Calculated properties

Q: What does LDA give for ZnSn$_{3}$O$_{4}$ (No. 99) (at 4.5 GPa)?
A: The calculated E$_{gap}$ is 0.39 eV.

Q: What does HSE06@PBE give for LaLuY$_{2}$O$_{6}$ (No. 6)?
A: The calculated E$_{gap}$ is 5.77 eV.

Q: What does HSE06+D3(BJ)-ATM give for Sr$_{2}$TiSnO$_{6}$ (No. 25)?
A: The calculated E$_{gap}$ is 3.88 eV.

Task: estimate the HSEsol result for a sheet of Ge2PBr (+1% biaxial strain in its plane).
Answer: calculated E$_{gap}$ 1.68 eV

Task: estimate the LAK result for Ti$_{3}$Hf$_{2}$C$_{2}$N$_{3}$ (No. 44) (+2% biaxial strain in the (001) plane).
Answer: calculated E$_{gap}$ 0.00 eV

Task: estimate the WC result for PbSe (No. 225) (on the lattice of PbS).
Answer: calculated E$_{gap}$ 0.00 eV
In the lab, unstrained PbSe (halite, Fm-3m) shows a band gap of 0.27 eV.

Task: estimate the PBE+D3(BJ) result for RbNaHI (No. 99) (-1% uniaxial strain along [001]).
Answer: calculated E$_{gap}$ 3.39 eV

Q: What does optB88-vdW give for Ca4As2Se (P-6m2) (remark: doubtful: the gap is so narrow that the bands may be crossed or inverted)?
A: The calculated E$_{gap}$ is 0.05 eV.

Q: What does GGA-PBEsol give for RuCo$_{3}$PdSi$_{10}$ (No. 44)?
A: The calculated E$_{gap}$ is 0.00 eV.

Q: What does GW (G0W0@PBE) give for Al$_{2}$PSb (No. 115) (-1.2% uniaxial strain along [100])?
A: The calculated E$_{gap}$ is 1.17 eV.

Task: estimate the GGA-PBE result for WMo$_{3}$S$_{4}$Se$_{4}$ (No. 6).
Answer: calculated E$_{gap}$ 0.77 eV

Task: estimate the SCAN result for Ca3Au8 (Im-3m) (at 3 GPa).
Answer: calculated E$_{gap}$ 0.00 eV

Task: estimate the optB88-vdW result for InAlAsCl (No. 160).
Answer: calculated E$_{gap}$ 1.18 eV

Q: What does GW (G0W0@PBE) give for BeO (No. 216) (-1.6% biaxial strain in the (111) plane)?
A: The calculated E$_{gap}$ is 9.37 eV.
In experiments on unstrained BeO (adamantine), the band gap is 10.5 eV (300 K).

Task: estimate the GGA-PBEsol result for MgZnS$_{2}$ (No. 123).
Answer: calculated E$_{gap}$ 0.00 eV

Task: estimate the PBE+D3(BJ) result for MgZn$_{3}$S$_{4}$ (No. 8).
Answer: calculated E$_{gap}$ 2.25 eV
Experiment gives Zn0.75Mg0.25S (alloy, P63mc) a band gap of 3.95 eV (film, 300 K, optical transmission).